With CCSD(T)//ωB97X-D3(BJ), we obtain for the reaction Nb(OH)(g) + e⁻ → Nb(g) + OH⁺(g) + 2e⁻ (remark: not checked against measurements) a thermochemical threshold at 0 K of 17.71 eV. With r²SCAN with spin–orbit coupling, we obtain for orthorhombic CaNiGe₂ in No. 63 (r2SCAN structure, axes c < a < b) a G/A (ballistic) across (111) of 0.595 ×10¹⁵ S/m². Calculations on antipolar orthorhombic (Pbca) Hf0.5Zr0.5O2 with Ti on 37.5% of the cation sites (stress-free, one quasi-random Ti12Hf10Zr10O64 cell) with r2SCAN meta-GGA (remark: not checked against measurements) yield a total energy relative to monoclinic of 85.9 meV per formula unit. Calculations on the reaction 4 Ru(acac)3(g) + 26 Al(CH3)2Cl(g) + 12 H2(g) → Ru4Al13(s) + 13 Al(CH3)Cl2(g) + 6 CH3CCC(CH3)O(g) + 6 CH3CHO(g) + 6 CH3CCH(g) + 39 CH3(g) + 12 H2O(g) (acac: acetylacetonate) with ωB97M(2) with measured sublimation enthalpies and rev-vdW-DF2's formation energy of the solid (remark: the same calculation in ωB97M-V missed its lab check) yield a reaction enthalpy at 298 K of 80.67 eV. Calculations on interstitial C next to interstitial F in diamond cubic Si in Fd-3m (charge 0, Cs symmetry, local vibrational mode: the highest of 3) with r2SCAN meta-GGA yield a KE(defect C)/KE(mode) of 0.80, a fraction of the mode's kinetic energy on a Si atom 1.65 Å from the defect's F atom of 0.14, a fraction of the mode's kinetic energy on a Si atom 1.85 Å from the defect's C atom of 0.06 and an angle of the mode eigenvector to a ⟨111⟩ axis at the defect's carbon atom of 17 degrees. Calculations on wurtzite Al0.75Sc0.25N with Ca on 8.33% of the cation sites and Ti on 8.33% of the cation sites (stress-free, one quasi-random Al28Sc12Ti4Ca4N48 cell, single domain) with r2SCAN meta-GGA (remark: not checked against measurements) yield a piezoelectric tensor component e33 of 2.29 C m⁻², a piezoelectric tensor component e31 of -0.62 C m⁻², a piezoelectric tensor component e15 of -0.24 C m⁻² and an effective piezoelectric stress coefficient e31,f of a clamped film of -2.01 C m⁻². Calculations on P on Ga's site in wurtzite GaN in P63mc (charge +2, no free-carrier scattering, 1e20 defects/cm³, averaged over directions) with r²SCAN + T-matrix and Boltzmann transport (remark: this method missed its lab check on dopants that give free carriers; the defect's scattering is probably a little low) yield a lattice thermal conductivity at 300 K with defect scattering from force-constant changes only of 161 W/m-K. With DFT (PBEsol), we obtain for C54 TiSi2 in Fddd (with a the shortest axis and c the longest) an a-axis length of 4.7604 Å, a length of lattice vector b of 8.1788 Å and a c-axis length of 8.5009 Å. As measured, TiSi2 (Fddd) has a = 4.8, b = 8.27, c = 8.55 Å (quoted from Rosenkranz and Frommeyer, on the paper's own axes). With vdW-DF2, we obtain for (benzene)(1,3-cyclohexadiene)ruthenium adsorbed on bare RuAl(110) (coverage 1.00 per nm², intact) (remark: the same calculation in r2SCAN+rVV10 missed its lab check; partly dissociated, with a bond stretched by over 18%; at best metastable, as a reacted form is lower in r2SCAN+rVV10) an adsorption energy E_ads (negative = exothermic) of -0.68 eV. With RPBE on r²SCAN+rVV10 geometries, we obtain for a single Pd adatom on free-standing pristine monolayer h-BN under 2% biaxial tensile strain (remark: the same calculation in r2SCAN+rVV10 missed its lab check) a maximum binding energy over all sites, relative to the free atom (positive = bound) of 0.57 eV and a saddle-point energy for permeation relative to the free atom of 6.30 eV. Calculations on trigonal tricopper phosphide in No. 164 (r2SCAN structure) with DFT (PBEsol) (remark: the lattice has imaginary phonons at 295 K in one or more functionals) yield a ρ₀λ product along a (constant mean free path approximation) of 12.2 ×10⁻¹⁶ Ω m², a ρλ along the c axis at constant λ of 15.8 ×10⁻¹⁶ Ω m² and a ρλ product (constant mean free path, from the direction-averaged conductivity) of 13.2 ×10⁻¹⁶ Ω m². Calculations on rutile TiO₂ with 2 Ti replaced by Al and 1 oxygen vacancy in a supercell of 16 formula units (lowest arrangement found, (110) film clamped to the lattice of IrO2, space group Cm, the ideal rutile cell's axes a ≤ b, single domain at 0 K and fixed strain) with DFT-LDA (remark: the same calculation in r2SCAN+rVV10 missed its lab check; the rutile cell can't hold a distortion that may lower it; for one orientation of the dopants; the cell is polar, so this may be a frozen ferroelectric's response; r2SCAN+rVV10 missed a lab check of how strain shifts anatase's soft mode; undoped rutile TiO2 comes out much too soft) yield an out-of-plane induced polarization at 1 MV/cm (softer sense) of 4.16 μC/cm2 and a stored energy density U (E = 1 MV/cm, out of plane, softer polarity) of 2.07 J/cm³. With PBEsol on r²SCAN geometries, we obtain for Cu_Ti substitutional defect in amorphous TiB₂ (mean over sites) (remark: not checked against measurements; a learned potential made the glass; sites were chosen for an easy hop of the host's atom) a migration energy for exchange with a neighbouring Ti vacancy of 0.56 eV. With r²SCAN+rVV10, we obtain for the reaction NMe3 → C3H8N* + H* (by C-H scission; NMe3 = trimethylamine) on Cu(111) (clean surface) (0.88 nm² cell) a C–H separation at the saddle point for the bond that breaks of 2.03 Å, a lower limit of the transition-state imaginary frequency of 76 1/cm and a zero-point correction to the TS energy referenced to the separated reactants of -0.15 eV. Calculations on the band of the Ge-H stretch of GeH bonded to two Ge and Si (one mode per cell) on Si0.5Ge0.5(100)-(2×1), with one H on each dimer atom (1.2 nm² cell) with rev-vdW-DF2 (remark: not checked against measurements; one random arrangement of the alloy) yield an infrared band strength per cell for out-of-plane polarisation of 13 km/mol. Calculations on Cr on the Si site (Cr_Si) in tetragonal moly disilicide in No. 139 with DFT (PBEsol) (remark: not checked against measurements) yield a relative formation energy of Cr (most stable site = 0) under extreme Mo-rich conditions, at which a native defect forms at no energy cost of 0.00 eV, a relative formation energy of Cr (most stable site = 0) under extreme Si-rich conditions, at which a native defect forms at no energy cost of 6.97 eV and a formation energy relative to the most stable Cr site, at the midpoint of the chemical potential range of 2.65 eV.